Calculated properties

ordered Cd$_{0.25}$Zn$_{0.75}$O [Amm2]; HSE06@PBE; calculated smallest direct gap 1.944 eV; vs experimental value: Cd0.25Zn0.75O (alloy, P63mc): band gap = 2.46 eV (film, near-band-edge luminescence)
BVSi$_{2}$ [R3m]; DFT (PBE); average volume per atom 12.5 A^3/atom
ordered AlAs$_{0.5}$Sb$_{0.5}$ [P3m1]; DFT (r2SCAN); calculated smallest direct gap 0.943 eV
CsCl-type CsI [Pm-3m]; SevenNet-l3i5 (machine-learned potential); formation enthalpy -1.63 eV/atom; vs experimental value: formation enthalpy = -337 kJ/mol (298 K)
HfZrO4 [I41/a]; revTPSS (remark: doubtful: it includes the strain energy of another functional's geometry); total-energy difference E − E_R-3m -24.96 meV per atom
Cu$_{2}$NiTe$_{3}$ [P-6m2]; DFT (r2SCAN); largest local magnetic moment (spin contribution) 0.542 μB
In$_{3}$Ga$_{2}$AlP$_{6}$ [Cm]; PET-OMAD-S (machine-learned potential); incompressibility 71 GPa
Y$_{3}$AlO$_{6}$ [R3]; SevenNet-l3i5+D3(BJ) (machine-learned potential); average volume per atom 12.7 A^3/atom
BiSbSTe$_{2}$ [Pm], under biaxial strain of +0.75% in the (001) plane; DFT (PBEsol); strain energy E$_{s}$ 0.677 meV per atom; avg. in-plane stress (+ = tension) 0.476 GPa
bct carbon [I4/mmm]; DFT (LDA); incompressibility 434 GPa; vs experimental value: C (diamond, Fd-3m): bulk modulus = 443 GPa (298 K)
MgZn$_{3}$Cd$_{2}$O$_{6}$ [Cm], under biaxial strain of +1% in the (100) plane; DFT (PBE); average volume per atom 13.9 A^3/atom
B2 CoFe [Pm-3m], at 4.5 GPa; DFT (LDA) (remark: without LO-TO splitting); maximum zone-center phonon frequency (no LO-TO splitting) 244 cm^-1
KScZr$_{2}$O$_{6}$ [Amm2]; DFT (PBEsol); direction-averaged hole mass m$_{h}$ (harmonic mean) 1.798 m₀
NaZnCO$_{3}$F [P-6m2], external pressure of 2 GPa; vdW-DF-cx (remark: doubtful); direction-averaged hole mass m$_{h}$ (harmonic mean) 2.503 m₀
ordered Zr$_{0.25}$Ti$_{0.75}$O$_{2}$ [P-4m2]; MS2; calculated band gap 2.48 eV
silicon(IV) oxide [P6$_{2}$22]; rigid-ion Morse (force field); average volume per atom 13.8 A^3/atom; vs experimental value: volume = 13.23 Å³/atom (diffraction)